DFT results

Task: estimate the HSE06 hybrid DFT result for a neutral Sc monovacancy in AlGa₃Sc₂N₆ (#10) (24-atom supercell).
Answer: calculated widest gap near the Fermi level 1.407 eV and calculated gap between filled and empty levels 0.000 eV

Q: What does DFT-LDA give for a neutral native O interstitial in ordered Sn₀.₂₅Ge₀.₇₅O₂ (#12) (36-atom supercell)?
A: The calculated widest gap near the Fermi level is 1.664 eV and the calculated gap between filled and empty levels is 1.664 eV.

Q: What does r2SCAN meta-GGA give for Sn at the In position in AlGa₄InP₆ (#5) (substitution level 1/4)?
A: The calculated widest gap near the Fermi level is 1.866 eV and the calculated gap between filled and empty levels is 0.000 eV.

Q: What does optB88-vdW give for Ga at the Sn position in ordered CaSn₀.₅Ge₀.₅Te₂ (#10) (substitution level 1/4)?
A: The calculated widest gap near the Fermi level is 1.133 eV and the calculated gap between filled and empty levels is 0.000 eV.

Task: estimate the optB88-vdW result for neutral interstitial H in chromic iodide (#162) (24-atom supercell).
Answer: calculated widest gap near the Fermi level 0.575 eV and calculated gap between filled and empty levels 0.000 eV
Experiment gives undoped CrI3 (phase not stated) a band gap of 1.2 eV (bulk, approximate).

Q: What does DD-RSH-CAM give for a neutral Se vacancy (site 1 of 3) in WMoSe3Te (P-6m2) (48-atom cell)?
A: The calculated widest gap near the Fermi level is 0.356 eV and the calculated gap between filled and empty levels is 0.356 eV.

Task: estimate the HSE06 hybrid DFT result for wurtzite zinc telluride.
Answer: calculated widest gap near the Fermi level 2.243 eV and calculated gap between filled and empty levels 2.243 eV
Experimentally, ZnTe (P63mc) has a band gap of 2.3 eV (nanostructure, micro-photoluminescence of single nanowires at room temperature).

Task: estimate the TPSSh result for Al at the In position (site 2 of 2) in γ-indium(II) selenide (12.5% Al doping).
Answer: calculated widest gap near the Fermi level 1.320 eV and calculated gap between filled and empty levels 1.320 eV
In experiments on undoped InSe (R3m), the band gap is 1.26 eV (300 K, Photoluminescence).

Q: What does HSE06 hybrid DFT give for a neutral Xe interstitial in Ga4AlP5 (R3m) (40-atom cell)?
A: The calculated widest gap near the Fermi level is 0.969 eV and the calculated gap between filled and empty levels is 0.969 eV.

Task: estimate the SCAN+rVV10 result for Ga at the Hg position in ordered Cd₀.₅Hg₀.₂₅Zn₀.₂₅Te (#160) (substitution level 1/4).
Answer: calculated widest gap near the Fermi level 0.252 eV and calculated gap between filled and empty levels 0.000 eV

Q: What does HSE06 hybrid DFT give for Br at the Te position in stannite-type CdCu₂SiTe₄ (substitution level 1/16)?
A: The calculated widest gap near the Fermi level is 0.754 eV, the calculated gap between filled and empty levels is 0.754 eV, the net spin moment of the cell is 1 μB and the largest spin moment on one atom is 0.219 μB.

Q: What does HSE06 hybrid DFT give for Sn at the Pb position in Hf₂PbSrO₆ (#38) (substitution level 1/4)?
A: The calculated widest gap near the Fermi level is 4.254 eV and the calculated gap between filled and empty levels is 4.254 eV.

Task: estimate the HSE06 hybrid DFT result for Cd₇S₃SeTe₃ (#160).
Answer: calculated widest gap near the Fermi level 0.738 eV and calculated gap between filled and empty levels 0.738 eV

Q: What does HSE06 hybrid DFT give for Sn2OFBr (C2/m)?
A: The calculated widest gap near the Fermi level is 2.448 eV and the calculated gap between filled and empty levels is 2.448 eV.

Q: What does EV93 give for Zr at the Ag position in delafossite silver indium oxide (substitution level 1/16)?
A: The calculated widest gap near the Fermi level is 0.455 eV and the calculated gap between filled and empty levels is 0.000 eV.
Measurements on undoped AgInO2 (α, delafossite, R-3m) find a band gap of 1.9 eV.

Q: What does PBE0 give for Cl at the Se position in stannite SnHgCu₂Se₄ (substitution level 1/16)?
A: The calculated widest gap near the Fermi level is 0.786 eV, the calculated gap between filled and empty levels is 0.786 eV, the net spin moment of the cell is 1 μB and the largest spin moment on one atom is 0.186 μB.
Measurements on undoped SnHgCu2Se4 (tetragonal, I-42m) find a band gap of 0.17 eV.

Task: estimate the r2SCANh result for S at the Br position (next to 1 Li) in SnLiBr₃ (#2) (substitution level 1/18).
Answer: calculated widest gap near the Fermi level 1.607 eV, calculated gap between filled and empty levels 1.083 eV, net spin moment of the cell 1 μB and largest spin moment on one atom 0.237 μB

Task: estimate the HSE06+D3(BJ) result for ordered MoS₁.₂₅Se₀.₅Te₀.₂₅ (#156).
Answer: calculated widest gap near the Fermi level 0.391 eV and calculated gap between filled and empty levels 0.391 eV

Q: What does r2SCAN meta-GGA give for neutral interstitial H in Ga₂SSe₂ (#8) (30-atom supercell)?
A: The calculated widest gap near the Fermi level is 1.019 eV and the calculated gap between filled and empty levels is 0.000 eV.

Q: What does HSE06 hybrid DFT give for Bi4Ge3O12 (I-43d)?
A: The calculated widest gap near the Fermi level is 4.977 eV and the calculated gap between filled and empty levels is 4.977 eV.
In the lab, Bi4Ge3O12 (I-43d) shows a band gap of 4.1 eV (eulytite, 298 K, approximate).

Task: estimate the DD-RSH-CAM result for Tl₂LaRbBr₆ (#146).
Answer: calculated widest gap near the Fermi level 6.096 eV and calculated gap between filled and empty levels 6.096 eV

Q: What does HSE06 hybrid DFT give for Zn₂Cd₄S₃Se₃ (#8)?
A: The calculated widest gap near the Fermi level is 1.964 eV and the calculated gap between filled and empty levels is 1.964 eV.

Q: What does HSE06 hybrid DFT give for Te substituting for S in beta-CuCNS (R3m) (1 in 8)?
A: The calculated widest gap near the Fermi level is 3.189 eV and the calculated gap between filled and empty levels is 3.189 eV.
As measured, CuCNS (β, R3m) has an optical gap of 3.6 eV (p-type, absorption edge at 345 nm, diffuse reflectance).

Q: What does DD-RSH-CAM give for P at the N position (next to 2 Si) in ordered MgSn₀.₅Si₀.₅N₂ (#17) (6.25% P doping)?
A: The calculated widest gap near the Fermi level is 2.578 eV and the calculated gap between filled and empty levels is 2.578 eV.